Calculated properties

lanthanum gold ruthenium oxide La₂AuRuO₆ (Pnnm, #58) by DFT (r2SCAN) => average volume per atom 15.2 A^3/atom
iron vanadium oxide FeV₂O₇ (C2/c, #15) by r2SCAN+U => average volume per atom 15.5 A^3/atom
Eu1 Rb4 Se6 Si2 (C2, #5) by DFT-PBE => average volume per atom 33.4 A^3/atom
Si(OH)4 (I-4) by r2SCAN+rVV10 => average volume per atom 9.8 A^3/atom
intermetallic ScNiGa (Pnma, #62) by DFT (r2SCAN) => average volume per atom 15.5 A^3/atom
TiTaNb (I4mm) by DFT (r2SCAN) => average volume per atom 17.7 A^3/atom
intermetallic Ta₂Ru (I4/mmm, #139) by DFT (r2SCAN) => average volume per atom 16.5 A^3/atom
Ca2RhSi2 (C2/m) by DFT (r2SCAN) => average volume per atom 20.6 A^3/atom
lithium molybdenum fluoride LiMoF₆ (Fm3̄m, #225) by DFT-PBE => average volume per atom 15.4 A^3/atom
beta-BiI (C2/m, #12) by r2SCAN+rVV10 => average volume per atom 40.5 A^3/atom [experiment: volume 39.78 Å³/atom (diffraction)]
lutetium vanadium molybdenum oxide Lu₂VMoO₇ (Imma, #74) by r2SCAN+U => average volume per atom 11.6 A^3/atom
lutetium vanadium boride LuVB₄ (Cmmm, #65) by DFT (r2SCAN) => average volume per atom 9.6 A^3/atom
intermetallic LuZr₂Pt₂ (P4₂/mnm, #136) by DFT (r2SCAN) => average volume per atom 20.4 A^3/atom
LiHoO2 (I41/amd) by DFT (r2SCAN) => average volume per atom 12.5 A^3/atom
ytterbium indium tantalum oxide Yb₂InTaO₆ (P2₁/c, #14) by DFT (r2SCAN) => average volume per atom 12.5 A^3/atom
CaF2-type UN₂ by DFT-PBE => average volume per atom 12.2 A^3/atom [experiment: volume 12.40 Å³/atom (diffraction)]
intermetallic Zr₃CoZn₂ (P4/mmm, #123) by DFT (r2SCAN) => average volume per atom 17.8 A^3/atom
intermetallic CeCoIn₅ (P4/mmm, #123) by DFT (r2SCAN) => average volume per atom 23.0 A^3/atom [experiment: volume 22.80 Å³/atom (diffraction)]
SrWO2N (Imma) by DFT-PBE => average volume per atom 12.8 A^3/atom
intermetallic SrAg₄In (P6̄m2, #187) by DFT (r2SCAN) => average volume per atom 22.5 A^3/atom
Cs2 O4 Si1 Zn1 (Cmc2₁, #36) by DFT (r2SCAN) => average volume per atom 18.5 A^3/atom
KNiRuF7 (Imma) by DFT (r2SCAN) => average volume per atom 14.6 A^3/atom
Fe1 H1 Mn1 O4 (Pm, #6) by r2SCAN+U => average volume per atom 8.7 A^3/atom
copper manganese oxide Cu₂Mn₃O₈ (C2/m, #12) by DFT (r2SCAN) => average volume per atom 10.0 A^3/atom [experiment: volume 10.04 Å³/atom (diffraction)]